Computed values

Calculations on a neutral Sb vacancy (site 3 of 3) in Ga6AlSb7 (R3) (28-atom cell) with LAK (remark: doubtful) yield a calculated maximum gap around the Fermi energy of 0.372 eV. With DFT-HSE06, we obtain for Ga5AlAs4Sb2 (Pmm2, No. 25) a calculated maximum gap around the Fermi energy of 1.029 eV and a calculated HOMO-LUMO energy gap ΔEHL of 1.029 eV. Calculations on RbZn4P3 (R-3m, No. 166) with DFT-r2SCAN yield a calculated maximum gap around the Fermi energy of 0.683 eV and a calculated HOMO-LUMO energy gap ΔEHL of 0.683 eV. With DFT-HSE06, we obtain for Ga substituting for Mn in K6MnTe4 (P63mc) (1 in 4) a calculated maximum gap around the Fermi energy of 1.323 eV, a total magnetic moment per cell of 16 μB and a max. atomic spin moment ms of 4.613 μB. Calculations on a neutral S-on-Se antisite (site 2 of 3) in Ge6SSe3Te2 (P3m1) (36-atom cell) with GW (G0W0 from PBE) yield a calculated maximum gap around the Fermi energy of 0.507 eV and a calculated HOMO-LUMO energy gap ΔEHL of 0.507 eV. Calculations on La at the Ac position in K2AcBiSe4 (P2/m, No. 10) (1-in-4 replacement) with HISS yield a calculated maximum gap around the Fermi energy of 2.539 eV and a calculated HOMO-LUMO energy gap ΔEHL of 2.539 eV. With WC, we obtain for Si at the Mg position in NiAs-type MgTe (P6_3/mmc, No. 194) (12.5% Si doping) a calculated maximum gap around the Fermi energy of 1.034 eV and a calculated HOMO-LUMO energy gap ΔEHL of 1.034 eV. Experiment gives undoped MgTe (phase not stated) a band gap of 3.49 eV. With DFT-HSE06, we obtain for Ba at the La position in MgLa2GeO6 (R-3, No. 148) (1-in-6 replacement) a calculated maximum gap around the Fermi energy of 5.402 eV, a calculated HOMO-LUMO energy gap ΔEHL of 0.000 eV, a total magnetic moment per cell of 1 μB and a max. atomic spin moment ms of 0.285 μB. With HISS, we obtain for Cl at the Br position in Pb2As3O6Br (P2_1/m, No. 11) (1-in-4 replacement) a calculated maximum gap around the Fermi energy of 4.936 eV and a calculated HOMO-LUMO energy gap ΔEHL of 4.936 eV. With DD-RSH-CAM, we obtain for In substituting for Hg in Cu2HgI4 (P-42m) (1 in 4) (remark: doubtful: the run may have ended in a false, metastable or unconverged electronic or spin state) a calculated maximum gap around the Fermi energy of 1.046 eV, a calculated HOMO-LUMO energy gap ΔEHL of 0.000 eV, a total magnetic moment per cell of 0.500 μB and a max. atomic spin moment ms of 0.165 μB. In the lab, Cu2HgI4 (I-42m) shows a band gap of 1.96 eV (film, optical measurement). With DFT-HSE06, we obtain for Zn at the In position (site 1 of 2) in ordered In0.25Ga0.375Al0.375P (Pm, No. 6) (1-in-4 replacement) a calculated maximum gap around the Fermi energy of 1.952 eV and a calculated HOMO-LUMO energy gap ΔEHL of 0.000 eV. With WC, we obtain for SrHfO3 (Cmcm, No. 63) a calculated maximum gap around the Fermi energy of 3.909 eV and a calculated HOMO-LUMO energy gap ΔEHL of 3.909 eV. Measurements on SrHfO3 (cubic perovskite, Pm-3m) find a band gap of 6.1 eV. Calculations on Co at the Cr position in Ba2CrNbO6 (Fm-3m, No. 225) (1-in-4 replacement) with DFT-PBEsol (remark: not the ground state; doubtful: the moment doesn't fit the electron count, so bands are partly filled on this k-mesh) yield a calculated maximum gap around the Fermi energy of 0.563 eV and a calculated HOMO-LUMO energy gap ΔEHL of 0.000 eV. With HSEsol, we obtain for In at the Sr position in double perovskite Sr2AlTaO6 (12.5% In doping) a calculated maximum gap around the Fermi energy of 2.204 eV, a calculated HOMO-LUMO energy gap ΔEHL of 1.112 eV, a total magnetic moment per cell of 1 μB and a max. atomic spin moment ms of 0.483 μB. With r2SCAN+rVV10, we obtain for CsLaIn2I6 (R3, No. 146) a calculated maximum gap around the Fermi energy of 2.403 eV and a calculated HOMO-LUMO energy gap ΔEHL of 2.403 eV. With RS-DDH, we obtain for Ba2SrPbSe4 (P2/m, No. 10) a calculated maximum gap around the Fermi energy of 3.072 eV and a calculated HOMO-LUMO energy gap ΔEHL of 3.072 eV.